Computed values

We ran r2SCAN on CdSiS3 (space group Pc) and found that its average volume per atom is 24.3 Å³/atom.
When hexagonal intermetallic MnBe2 (space group #194) is calculated with r2SCAN, the shear modulus G is 154 GPa and the Young modulus is 309 GPa.
When chalcopyrite CdGeAs2 (space group I-42d) is calculated with r2SCAN+rVV10, the magnetic moment is 0.00 μB/atom.
When orthorhombic MnCoCuGe2 (manganese cobalt copper germanide) (space group #51) is calculated with PBEsol+DMFT at 600 K with a fixed double counting, the minimum of the magnetic-ion character at the VBM and at the CBM (DMFT, 0 if gapless or if the gap is set by a wide band) is 0.00 %.
When orthorhombic intermetallic V3Mn4Al (space group #47) (NSP calculation) is calculated with r2SCAN, the formation energy from the elements is -0.10 eV/atom.
When tetragonal ordered In0.5Ga0.5N (space group #122) is calculated with HSE06, the average volume per atom is 13.3 Å³/atom.
When orthorhombic Ag2NiCl4 (silver nickel chloride) (space group #65) is calculated with HSE06, the calculated smallest direct band-gap energy E_g,dir is 3.08 eV, the ρ_calc is 4.18 g/cc and the formation energy with respect to competing phases is 25 meV per atom.
When orthorhombic I2 Na1 O4 Sb3 (space group #38) is calculated with diffusion Monte Carlo on cohesion (with LDA's fixed nodes, against r2SCAN), the DMC correction to the cohesive energy is -0.01 eV/atom.
When monoclinic Ge1 K2 Te4 (space group #14) is calculated with r2SCAN+rVV10, the magnetic moment is 0.00 μB/atom.
We ran r2SCAN+U on monoclinic Bi4V2O11 (bismuth vanadium oxide) (space group #14) and found that its calculated smallest direct band-gap energy E_g,dir is 2.73 eV.
We ran r2SCAN+rVV10 on monoclinic Pt5Te4 (platinum telluride) (space group #14) and found that its B_0 is 132 GPa.
We ran PBEsol+DMFT at 600 K with a fixed double counting on hexagonal intermetallic GdMgPd (space group #189) and found that its minimum of the magnetic-ion character at the VBM and at the CBM (DMFT, 0 if gapless or if the gap is set by a wide band) is 0.00 %.
We ran r2SCAN on cubic intermetallic HfMo2 (space group #227) and found that its shear modulus G is 71 GPa and its Young modulus is 192 GPa.
When tetragonal ZnBeTe2 (zinc beryllium telluride) (space group #115) is calculated with r2SCAN+rVV10, the formation energy from the elements is -0.48 eV/atom.
We ran r2SCAN on Rb2AsS3 (space group C2/m) and found that its ρ_calc is 2.74 g/cc, its formation energy with respect to competing phases is 35 meV per atom and its E_coh per atom is 3.14 eV/atom.
We ran r2SCAN on the (11-20) surface of Mg4HgS5 (space group R3m) and found that its IP is 6.01 eV.
We ran r2SCAN, harmonic on hexagonal ordered Sr0.5Ca0.5Pt4B (space group #191) and found that its lowest Γ-point optical phonon frequency (r2SCAN, negative if imaginary) is 17 cm-1, its r2SCAN frequency of the highest-lying Γ phonon before the LO-TO correction is 594 cm-1, its lowest r2SCAN phonon frequency at zone-boundary points q = G/2 (negative if imaginary) is -33 cm-1, its largest-magnitude imaginary frequency in the r2SCAN phonon spectrum (shown as negative, 0 if none) is -33 cm-1 and its ω_max (r2SCAN) is 595 cm-1.
We ran r2SCAN+rVV10 on triclinic Rb2LiNbS4 (rubidium lithium niobium sulfide) (space group #2) and found that its formation energy from the elements is -1.44 eV/atom.
When huntite (CaMg3(CO3)4) is calculated with diffusion Monte Carlo on cohesion (with LDA's fixed nodes), the DMC cohesive energy is 5.76 eV/atom.
When rhombohedral yttrium borate (space group #167) is calculated with r2SCAN, the average volume per atom is 11.9 Å³/atom. Experiment gives YBO3 (Cmcm) a volume of 10.89 Å³/atom (diffraction).
We ran r2SCAN+rVV10 on CsBrO4 (space group I41/amd) and found that its ρ_calc is 3.95 g/cc, its formation energy with respect to competing phases is 244 meV per atom and its E_coh per atom is 2.76 eV/atom.
We ran r2SCAN on Zr9S2 (space group I41/amd) and found that its magnetic moment is 0.00 μB/atom.
When tetragonal K2HgSnS4 (potassium mercury tin sulfide) (space group #121) is calculated with AFQMC on cohesion (with the RPA's size correction), the E_coh (AFQMC) is 3.114 eV/atom and the relative correlation contribution to the cohesive energy is 43 %.
We ran HSE06 on tetragonal Ba2S3 (barium sulfide) (space group #109) and found that its calculated E_g is 2.57 eV.